Crystal & Symmetry & Functional & Bulk modulus [GPa] & experimental value \\
\hline
O$_4$SnZr & Cmmm, No. 65 & GGA-PBEsol & 199 & - \\
In$_2$SbSe$_2$ & C2/m, No. 12 & r2SCAN+rVV10 & 31 & - \\
AlGaO$_3$ & I-4m2, No. 119 & r²SCAN & 211 & - \\
La$_2$Si$_3$Zn$_5$ & P4mm, No. 99 & GGA-PBEsol & 91 & - \\
CdCu$_2$O$_4$ & P2/c, No. 13 & r2SCAN+rVV10 & 85 & - \\
NaAg2 & Fd-3m & r²SCAN & 54 & - \\
B1 CZr & - & r²SCAN & 231 & bulk modulus 209 GPa (ultrasonic) \\
Cs$_2$O$_4$TiZn & P2$_1$, No. 4 & r²SCAN & 45 & - \\
AlInLi$_2$ & F-43m, No. 216 & r²SCAN & 45 & - \\
CaO$_6$Pt$_3$ & Cmmm, No. 65 & r²SCAN & 207 & - \\
orthorhombic GeSe & - & r2SCAN+D4 & 26 & bulk modulus 37.9 GPa \\
TiIr & P4/mmm & r²SCAN & 245 & - \\
TaTc$_2$Ti & Fm-3m, No. 225 & r²SCAN & 244 & - \\
AlCu$_6$O$_{22}$Ta$_7$ & R-3, No. 148 & r2SCAN+U & 215 & - \\
Cu$_3$Mg$_2$Pd & P6$_3$/mmc, No. 194 & r²SCAN & 110 & - \\
Ni$_3$PdSi$_4$ & Pm, No. 6 & r²SCAN & 176 & - \\